Computed values

We ran hybrid DFT (HSE06) on BaZrN2 (P4/nmm) and found that its calculated direct band gap is 2.01 eV. As measured, it has a smallest direct gap of 1.99 eV (298 K, diffuse reflectance).
When trigonal BiSiTe3 (P-31m, No. 162) is calculated with r2SCAN, of the electrons alone, at long wavelengths, the birefringence Δn is 0.868 and the index of refraction is 3.633.
We ran DFT (r2SCAN) on hexagonal Ti6Sn2P (P-62m, No. 189) and found that its enthalpy of formation is -0.67 eV atom⁻¹.
We ran Boltzmann equation in the hybrid HSE06 on HgGeTeO6 (P312) (temperature: 300) and found that its directionally averaged HSE06 κ_L at 300 K is 5.66 W/m-K, its lattice thermal conductivity along the least conductive direction at 300 K (BTE, HSE06) is 2.73 W/m-K, its max-to-min anisotropy ratio of the phonon thermal conductivity at 300 K from HSE06 BTE calculations is 2.61, its average fractional linewidth Γ/ω at T = 300 K from the HSE06 phonon BTE is 1.32 % and its relative weight of the Wigner coherence term in κ_lat at 300 K (BTE with the HSE06 hybrid functional) is 3.76 %.
We ran r2SCAN+D4 on trigonal TiTeSe (P3m1, No. 156) and found that its intermediate principal plasma energy normalized to the largest is 1 and its solar absorptance α_s (flat surface) is 56 %.
When BiSb2S3 (P-3m1) is calculated with rev-vdW-DF2, the volume per atom is 26.3 Å^3/atom.
When rosiaite-type manganese antimonate is calculated with r2SCAN+U, the enthalpy of formation is -1.76 eV atom⁻¹.
We ran hybrid DFT (HSE06) on Ba2MnTeO6 (Fm-3m) and found that its MFP below which phonons contribute 50% of κ_lat at 300 K (HSE06, BTE) is 17.0 nm and its relative contribution of four-phonon processes to the scattering of heat-carrying modes at 300 K, from the Boltzmann transport equation with HSE06 is 16.5 %.
When beta-niobium oxynitride is calculated with BSE on r2SCAN, the linear dichroism in N K-edge XAS is 1.44 Mb and the BSE depth of the lowest-energy N K-edge XAS peak below the CBM is -0.8 eV.
We ran DFT (r2SCAN) on orthorhombic Ba7In3O2 (Cmmm, No. 65) and found that its bulk modulus B_0 is 33 GPa.
We ran DFT (r2SCAN) on tetragonal MgPd6Cu2 (P42/mnm, No. 136) and found that its calculated band-gap energy is 0.00 eV.
When tetragonal V3Te2 (I4/mmm, No. 139) is calculated with r2SCAN+rVV10, the magnetic moment per atom is 0.17 μB/atom.